Formula  Space group  Case  experiment  Method  Calculated band-gap energy [eV]
HgSnSe2  Cm  ultrathin sheet, 3-layer slab  -  HSE06@PBE  1.16
delta-GaSe  -  ultrathin sheet, 1-layer  GaSe (P63mc): band gap = 2.3 eV (film, 3 layers, 77 K, scanning tunnelling spectroscopy)  PBE+D4  2.00
Zn2STe  R3m  (11-20) facet, d_slab = 4.0 Å  bulk ZnS0.5Te0.5 (alloy): band gap = 2.36 eV  PBEsol  2.65
BiSbSTe2  R3m  -  -  HSE06@PBE  0.20
SiGe2N4  P21/m  (010) facet, d_slab = 7.6 Å  -  PBEsol  1.02
SnZrGeSi3N8  R3m  -  -  WC  1.00
brucite MgH2O2  P-3m1  ultrathin sheet, 1-layer  -  r2SCAN+D3(BJ)  4.02
1T-SnSe2  P-3m1  sheet, 2 layers  bulk SnSe2 (P-3m1): band gap = 1.0 eV  HSEsol  1.26